Q: What does vdW-DF-C09 give for MoSSe (P6̄m2, no. 187) (biaxially strained by +1% in the (0001) plane)?
A: The calculated band gap is 0.5 eV.
Experimentally, MoSSe (P3m1) has an optical gap of 1.68 eV (film, 1 layer, photoluminescence).

Q: What does PBEsol give for In₂GeSiO₇ (Cm, no. 8) (uniaxially strained by -0.75% along [100])?
A: The a is 6.551 Å, the lattice parameter b is 8.794 Å, the unit-cell parameter c is 4.856 Å, the volumetric mass density is 5.365 g/cm3, the mean nearest-neighbor separation is 1.764 Å and the shortest O–neighbor distance in the first coordination shell is 1.610 Å.

Task: estimate the PET-MAD-S 1.6 (machine-learned potential) result for diamond-cubic germanium (Fd3̄m, no. 227).
Answer: relative energy ΔE vs. the lonsdaleite-type polymorph -18.26 meV per atom

Q: What does r2SCAN give for gamma-Nb₄N₃ (I4/mmm, no. 139)?
A: The density of states within about 0.2 eV of the Fermi energy is 0.372 states/eV per atom.

Task: estimate the PBE result for HfY₂O₅ (Cmcm, no. 63).
Answer: volumetric mass density 5.778 g/cm3, mean nearest-neighbor separation 2.120 Å, a 4.107 Å, lattice parameter b 11.22 Å, unit-cell parameter c 10.88 Å and mean bond length between the Hf site and its 2 nearest neighbours 2.025 Å

Q: What does PBE give for AlCo₂La₂B₂ (C2/c, no. 15)?
A: The magnetization M is 0.0 μB per atom.

Task: estimate the PET-MAD-S 1.6 (machine-learned potential) result for Y₂CsCAs (P4mm, no. 99).
Answer: softest optical mode frequency at q = 0 (negative if unstable) 46.85 cm-1

Q: What does rev-vdW-DF2 give for MoSeTe (P3̄m1, no. 164) (biaxially strained by +1.2% in the (0001) plane)?
A: The ε⊥ (normal to the (0001) plane) is -0.594 %.